First-principles data

NH4Ga(NH3)F4 (C2/m, no. 12); r²SCAN and r²SCAN+rVV10 (remark: has imaginary modes); ε∞ 2.23; n 1.49; birefringence 0.013; reflectance R (hν < Eg) 0.039; electronic polarizability volume 7.60 Å³ per formula unit; wavenumber of the highest-lying longitudinal polar phonon 3574 cm-1
NH4Co(HCO2)Cl2 (C2/c, no. 15); r²SCAN+U+rVV10 and HSE06; ε∞ 2.72; vibrational part of the static dielectric constant 2.93; n 1.65; birefringence 0.160; reflectance R (hν < Eg) 0.060; electronic polarizability volume 12.1 Å³ per formula unit
IrSiS (P21); DFT (r2SCAN); ε∞ 14.1; vibrational part of the static dielectric constant 4.92; n 3.75; birefringence 0.074; reflectance R (hν < Eg) 0.335; electronic polarizability volume 9.21 Å³ per formula unit
Cs4Ni3F10 (Cmce, no. 64); r²SCAN+U and HSE06; ε∞ 2.33; vibrational part of the static dielectric constant 4.39; n 1.53; birefringence 0.001; reflectance R (hν < Eg) 0.043; electronic polarizability volume 22.4 Å³ per formula unit
K2Fe(SO4)2·2H2O (P-1); hybrid DFT (HSE06); ε∞ 2.34; n 1.53; birefringence 0.071; reflectance R (hν < Eg) 0.044; electronic polarizability volume 16.5 Å³ per formula unit
Al5C3N (P6_3mc, no. 186); hybrid DFT (HSE06); ε∞ 6.30; n 2.51; birefringence 0.116; reflectance R (hν < Eg) 0.185; electronic polarizability volume 15.5 Å³ per formula unit
Ba3GaO4F (I4/mcm, no. 140); hybrid DFT (HSE06); ε∞ 3.47; n 1.86; birefringence 0.008; reflectance R (hν < Eg) 0.091; electronic polarizability volume 16.5 Å³ per formula unit
ZnMnRuO6 (P4_2nm, no. 102); hybrid DFT (HSE06); ε∞ 12.6; n 3.55; birefringence 0.313; reflectance R (hν < Eg) 0.314; electronic polarizability volume 17.3 Å³ per formula unit
cubic sodium tungstate; DFT (r2SCAN); ε∞ 2.73; vibrational part of the static dielectric constant 2.91; n 1.65; birefringence 0.000; reflectance R (hν < Eg) 0.061; electronic polarizability volume 8.20 Å³ per formula unit [experiment: refractive index = 1.679 (powder, at 589 nm, grain immersion)]
Bi3FeO6 (Cmc2_1, no. 36); hybrid DFT (HSE06); ε∞ 5.64; n 2.37; birefringence 0.091; reflectance R (hν < Eg) 0.166; electronic polarizability volume 22.4 Å³ per formula unit
antiferrodistortive strontium titanate; DFT (r2SCAN) (remark: has imaginary modes); ε∞ 5.65; n 2.38; birefringence 0.002; reflectance R (hν < Eg) 0.166; electronic polarizability volume 8.64 Å³ per formula unit; wavenumber of the highest-lying longitudinal polar phonon 767 cm-1 [experiment: SrTiO3 (Pm-3m): electronic permittivity = 6.1 (refractive index squared); SrTiO3 (cubic, Pm-3m): refractive index = 2.41 (mean index); SrTiO3 (phase not stated): size of the birefringence = 0.001 (single crystal, 99% 18O-substituted, ferroelectric, approximate low-temperature maximum, zero field, rotating analyzer)]
BaSr3Mn4O12 (P-6m2); r²SCAN+U and HSE06; ε∞ 5.35; vibrational part of the static dielectric constant 23.5; n 2.31; birefringence 0.304; reflectance R (hν < Eg) 0.157; electronic polarizability volume 33.8 Å³ per formula unit
Ba3MgGe2O8 (P-3m1, no. 164); hybrid DFT (HSE06); ε∞ 3.33; n 1.83; birefringence 0.059; reflectance R (hν < Eg) 0.085; electronic polarizability volume 21.9 Å³ per formula unit
Mg5CoO6 (C2/m, no. 12); hybrid DFT (HSE06); ε∞ 3.24; n 1.80; birefringence 0.003; reflectance R (hν < Eg) 0.082; electronic polarizability volume 11.5 Å³ per formula unit
Ho2HgO4 (C2/m, no. 12); hybrid DFT (HSE06); ε∞ 4.16; n 2.04; birefringence 0.140; reflectance R (hν < Eg) 0.117; electronic polarizability volume 12.5 Å³ per formula unit
cubic CsFeO2; hybrid DFT (HSE06); ε∞ 3.72; n 1.93; birefringence 0.000; reflectance R (hν < Eg) 0.100; electronic polarizability volume 8.83 Å³ per formula unit